{"compound": "CuP2", "space_group": "P21/c", "measured": "volume = 16.14 Å³/atom (diffraction)", "method": "GGA-PBE", "average volume per atom [Å3/atom]": 16.4}